First-principles data

crystal & space group & expt. & theory & remark & result \\
\hline
Ba3Sc4Sn4 & I4/mmm & - & r²SCAN & - & energy of formation -0.7 eV/atom \\
WS2, doped with 10^20.35 cm⁻³ Ta, grown at 1100 °C with anion share 0 & - & - & our DFT code (r2SCAN) & - & log10 of the holes per cm³ 20.35; supersaturation -0.336 eV \\
ScCoSn(101) surface & Pnma & - & RPBE & on (101), nearest to Co & barrier to splitting gaseous N2 in RPBE 0.62 eV; barrier to splitting adsorbed N2 in RPBE 1.47 eV; transition-state energy for splitting N2 in RPBE 0.62 eV; energy of N2's fragments side by side in RPBE -0.48 eV \\
Ba$_{2}$GaSbO$_{6}$ & Fm$\bar{3}$m & - & r2SCAN+rVV10 & - & density 7.20 g/cm³; energy above competing phases -53 meV/atom; cohesive energy 5.25 eV/atom \\
BaSm$_{2}$PtO$_{5}$ & P4/mbm & - & r²SCAN & - & shear modulus 62 GPa; Young's modulus 163 GPa \\
SmOsSi$_{3}$ & I4mm & - & r²SCAN & 4f moments left out & net moment 0.0 μB/atom \\
Sc$_{2}$(HPO$_{3}$)$_{3}$ & P6$_{3}$/m & - & GW (G0W0@r2SCAN) & - & calculated band gap 8.7 eV \\
AgInSn2S6 & C2/m & - & GGA-PBEsol & - & calculated least direct gap 0.83 eV \\
CaRh$_{3}$ & R$\bar{3}$m & - & r²SCAN & - & energy of formation -0.3 eV/atom \\
WSi$_{2}$O$_{7}$ & P2 & - & r2SCAN+rVV10 & - & net moment 0.0 μB/atom \\
Nd$_{2}$Ni$_{4}$GeP$_{3}$(103) surface & P4mm & - & r²SCAN & - & adsorption energy of whole CH4 in r2SCAN -0.19 eV \\
sodium-doped SnS with a dopant concentration of 10^18.85 cm⁻³, annealed at 275 °C after growth at 300 °C, an anion share of 1 and a hydrogen partial pressure of 10^−2.5 bar & - & - & VASP (PBEsol with hybrid band edges) & hydrogen from H2 or its compound with the anion, whichever gives it the lower chemical potential; in holes, at the solubility limit & log10 of the doping limit per cm³ 19.70 \\
K$_{5}$Na(IO$_{3}$)$_{6}$ & P3 & - & r²SCAN & - & hole self-trapping energy 0.15 eV; depth of the self-trapped hole's level 1.65 eV \\
Al$_{3}$Sc containing 3.6% hafnium in place of scandium & - & - & GGA-PBE & - & antiphase boundary energy on the glide plane 511 mJ/m²; antiphase boundary energy on the cross-slip plane 311 mJ/m²; change of the lattice constant by the solute -0.111 %; site-exchange energy 3.28 eV \\
CsHf$_{2}$N$_{3}$ & P$\bar{3}$m1 & - & r2SCAN+rVV10 & - & energy of formation -1.6 eV/atom \\
Ba$_{2}$SnP$_{2}$ & Pnma & - & r2SCAN+rVV10 & - & energy of formation -1.0 eV/atom \\
Tl$_{3}$PO$_{4}$ & P6$_{3}$ & - & r2SCAN+rVV10 & - & density 7.91 g/cm³; energy above competing phases -184 meV/atom; cohesive energy 4.45 eV/atom \\
VV⁰ defect in cubic SiC with one Sn atom in a back position and isotopic abundances of 3.25% for ¹³C and 0.5% for ²⁹Si & - & - & our DFT code (PBE, 216 sites) and PyCCE & - & contact coupling a of ¹³C at C1 78.3 MHz; nuclear memories per centre 0.473; Ramsey time T2* 1.28 µs \\
MoS$_{3}$ & P2$_{1}$/m & - & HSE & - & calculated band gap 1.1 eV \\
Sr3Pd2As2 & Immm & - & r²SCAN & - & density 5.66 g/cm³; cohesive energy 3.79 eV/atom; states at Fermi level 0.31 per eV per atom \\
Hg$_{3}$PCl$_{3}$ & R$\bar{3}$m & - & HSE & - & calculated least direct gap 2.79 eV \\
IrCu4Zn & Cmmm & - & GGA-PBE & - & volume 13 Å³/atom \\
YAlO3 & Imma & - & r2SCAN+rVV10 & - & calculated band gap 4.9 eV \\
noncovalent adduct of SiH$_{3}$OH (donor) and N≡C(NH$_{2}$) (acceptor, via N) & - & - & B3LYP-D3(BJ) & - & stretch of the donor's bond 0.982 pm \\
Ba2Bi2O5 & Pbam & - & r2SCAN+rVV10 & - & net moment 0.0 μB/atom \\
As in Si(001) under Sb at Δμ = −0.1 eV & - & - & VASP (PBE) & - & surface energy 0.394 J/m²; clearing potential -0.906 eV; mean surface stress -0.141 N/m; distance to a phase boundary 0.80 eV; segregation energy -0.804 eV \\
SrSbF$_{5}$ & Pbcm & - & r2SCAN+rVV10 & - & density 4.79 g/cm³; energy above competing phases -38 meV/atom; cohesive energy 4.62 eV/atom \\
CuHg$_{3}$Te$_{4}$(211) surface & I$\bar{4}$2m & - & GGA-PBE & - & surface energy 0.2 J/m2 \\
ScIr$_{2}$ & P6$_{3}$/mmc & ScIr2 (Fd-3m): formation enthalpy -199 kJ/mol (by direct synthesis calorimetry) & r²SCAN & - & energy of formation -0.8 eV/atom \\
CaSnO$_{3}$ & R$\bar{3}$ & CaSnO3 (perovskite type, Pnma): density 5.572 g/cm³ (X-ray cell volume) & r2SCAN+rVV10 & - & density 5.18 g/cm³; energy above competing phases 24 meV/atom; cohesive energy 5.40 eV/atom \\
Zn$_{3}$ScAlO$_{6}$ & R3m & - & r2SCAN+rVV10 & - & net moment 0.0 μB/atom \\
SrCu & P63/mmc & - & GGA-PBEsol & - & net moment 0.0 μB/atom \\